Calculated properties

Fe3Ni (#123) was studied in r2SCAN meta-GGA, where its total magnetic moment per atom equals 2.32 Bohr magnetons per atom.
Within r²SCAN+rVV10, Mg3(BO3)(OH)2F (#11) is found to have a G of 66 GPa and a modulus of elasticity in tension of 168 GPa.
Experiment gives InP (F-43m) a surface energy of 0.86 J/m² ((110) face, fracture surface energy). Within r2SCAN meta-GGA, a (100)-oriented surface of cubic InP (#216) is found to have an E_surf of 0.96 J/m².
Within the RPA on the volume (on r²SCAN's orbitals), wolframite-type ScTaO4 is found to have a volume in the random-phase approximation of 11.59 Å³/atom.
Li2SnF6 (#162) was studied in r²SCAN+rVV10, where its bulk modulus B equals 71 GPa.
Within r²SCAN+U+rVV10, CuSiO3 (Pmma) is found to have a largest atomic magnetic moment of 0.74 μB, a μ_0M_s of 0.00 T and an E(lowest non-FM order) − E(FM) of -1.6 meV per magnetic atom.
Within optB86b-vdW, ScInTe3 (Cmc21) is found to have a ρ of 5.52 g/cc and a ΔE vs. competing phases of 23 meV atom⁻¹.
SrSi7N10 (#7) was studied in r²SCAN+rVV10, where its bulk modulus B equals 166 GPa.
Within r2SCAN meta-GGA, a (111)-oriented surface of Ta4Ni2C (#227) (NSP calculation) is found to have an E_surf of 2.88 J/m².
As measured, BeGeN2 (Pmc21) has a band gap of 4.9 eV (powder, diffuse reflectance). BeGeN2 (#33) was studied in HSE06 hybrid DFT, where its calculated minimum vertical gap between the valence and conduction bands equals 5.00 eV and its calculated Eg^SOC equals 4.99 eV.
Within r²SCAN+rVV10, Li6MoN4 (P42/nmc) is found to have a bulk modulus B of 91 GPa.
Hf2Co (#140) was studied in r2SCAN meta-GGA, where its bulk modulus B equals 131 GPa.
Fe3Ni3Pt2 (#47) was studied in r2SCAN meta-GGA, where its total magnetic moment per atom equals 1.57 Bohr magnetons per atom.
Within r²SCAN+U+rVV10, Ni4(PO4)3 (#122) is found to have a ρ of 4.50 g/cc, a ΔE vs. competing phases of 38 meV atom⁻¹ and an electronic DOS g(EF) of 0.36 per eV per atom.
Within r2SCAN meta-GGA, Li2Ti6O13 (#12) is found to have a formation energy per atom of -3.19 eV/atom.
Within PBEsol against the same structure relaxed again, B2 IrGa (compare: structure) is found to have a relative energy ΔE_PBEsol referenced to the lower-energy structure reported for the trial of 6 meV atom⁻¹.
Experimentally, Li3BN2 (P42/mnm) has a volume of 9.45 Å³/atom (diffraction). Within r2SCAN meta-GGA, β-Li3BN2 is found to have a cell volume per atom of 9.3 Å³/atom.
Within r2SCAN meta-GGA, a (001)-oriented surface of KNb4O5F (#123) is found to have an E_surf of 0.58 J/m².
MgIn2Se2S2 (R-3m) was studied in r²SCAN+rVV10, where its G equals 17 GPa and its modulus of elasticity in tension equals 43 GPa.
Within r2SCAN meta-GGA, Fe5Ga (#65) is found to have a bulk modulus B of 152 GPa.
Nb2Be17 (#166) was studied in r2SCAN meta-GGA, where its formation energy per atom equals -0.21 eV/atom.
In the lab, ZrGeO4 (I41/a) shows a volume of 10.41 Å³/atom (diffraction). Within a learned potential, at 300 K with vibrations, on a structure that the potential relaxed and DFT didn't, scheelite-type ZrGeO4 is found to have a MLIP atomic volume at 300 K with phonon contributions of 10.38 Å³/atom.
Within r²SCAN+U, V2SiO4 (#227) is found to have a formation energy per atom of -2.61 eV/atom.
Within r2SCAN meta-GGA, LaAc3 (#194) (remark: the magnetic order is undecided) is found to have a largest atomic magnetic moment of 0.32 μB, a μ_0M_s of 0.09 T, an unsigned degree of spin polarisation at EF of 9 % and an E(lowest non-FM order) − E(FM) of 2 meV per magnetic atom.